| Crystal | Symmetry | Method | Remark | Highest phonon wavenumber at q = 0 (without LO–TO splitting) [cm^-1] | experimental value |
|---|---|---|---|---|---|
| ferroelectric LiNbO₃ | - | r2SCAN | without LO-TO splitting | 889 | LiNbO3 (R-3): highest zone-centre phonon = 738 cm⁻¹ (powder, Raman scattering) |
| Cd(NO₃)Br | Pna2₁ | r²SCAN+rVV10 | without LO-TO splitting | 1484 | - |
| RbZr₂F₉ | Pnma | r2SCAN | without LO-TO splitting | 552 | - |
| Na₄Ti₁₁O₂₄ | Cmcm | r2SCAN | without LO-TO splitting | 976 | - |
| Cs2PtP2 | Cmcm | r²SCAN+rVV10 | without LO-TO splitting | 507 | - |
| K₂CuAs | Cmcm | r²SCAN+rVV10 | without LO-TO splitting | 283 | - |
| Ca(SCN)2 | P-4m2 | r2SCAN | without LO-TO splitting | 2063 | - |
| Bi2MgTiO6 | R3 | HSE06 | without LO-TO splitting | 720 | - |
| NaTlBi₂Se₄ | R3̄m | r2SCAN | without LO-TO splitting | 178 | - |
| Ga₂O₃ | Cmc2₁ | r2SCAN | without LO-TO splitting | 780 | Ga2O3 (monoclinic beta, C2/m): highest zone-centre phonon = 766.7 cm⁻¹ (single crystal, 300 K, Raman scattering) |
| BiSbSe₂S | Pnma | r²SCAN+rVV10 | without LO-TO splitting | 315 | - |
| NaTaMoO₆ | Cm | r²SCAN+rVV10 | without LO-TO splitting | 959 | - |